Compound; Symmetry; Method; Shear modulus G [GPa]; Young modulus [GPa]; experimental value
SiB2CS2; P3m1; r²SCAN+rVV10; 56; 135; -
TiNbFe4Sn2; P4/mmm; r²SCAN; 80; 202; -
Zr2Sc7S11; P-1; r²SCAN+rVV10; 58; 144; -
Ti2WN2; P4/nmm; r²SCAN; 165.7; 418; -
AlFeIr2; P4/mmm; r²SCAN; 119; 309; -
RbAgNO3F; Pnn2; r²SCAN; 7; 19; -
FeMn3Si4; R3; r²SCAN; 113; 282; -
FeMnNi2H2Te2O12; P2_1; r²SCAN+U; 79; 203; -
RuCoV2As2; P2_1/m; r²SCAN; 101; 255; -
Li4Mn3VP4O16; Pm; r²SCAN+U; 49; 125; -
Zr4TaWTc4C5; Pmmn; r²SCAN; 157.4; 395; -
CoAc2N2; I4/mmm; PBEsol; 51; 133; -
AuCu8Ni3Mn4; P4/mmm; r²SCAN; 55; 147; -
Cu2Ni; Immm; r²SCAN; 70; 186; -
Be5Ni4Co; R-3m; r²SCAN; 138; 337; -
Mn2CaO4 marokite; -; r²SCAN+U; 79; 196; -
VBa2O4; P2_1/c; r²SCAN+U; 33; 85; -
AlFe2B2 MAB phase; -; r²SCAN; 156.6; 383; shear modulus = 107.7 GPa (298 K, mechanical resonance), Young's modulus = 264.5 GPa (298 K, mechanical resonance)
Pr5GdO8; P3m1; r²SCAN; 37; 99; -
Rh2IrSn; Pmmn; r²SCAN; 80; 216; -
Cu2Th2O7; Fd-3m; r²SCAN+U; 71; 186; -
Cu4ScY3Ge2Si2; Cmc2_1; r²SCAN+rVV10; 64; 158; -
MnSbO4B; Pnma; r²SCAN+U; 35; 89; -
AlRu2Mn2Zr7O2; Imm2; r²SCAN; 82; 206; -
LiCrB2O6H; Cc; r²SCAN+U; 90; 220; -
FeCuO2; R-3; r²SCAN+U; 14; 38; -
cubic InSc3; -; r²SCAN; 44; 107; -
Mn3Mo2Ge; P6_3/mmc; r²SCAN; 103; 257; -
RhRu2La2Ge; C2/m; r²SCAN; 39.3; 107; -
Fe3MgO4; Pmn2_1; r²SCAN+U; 29; 83; -
cristobalite-type BPO4; -; r²SCAN+rVV10; 67; 150; -
WZrN2; Pnma; r²SCAN; 158.9; 406; -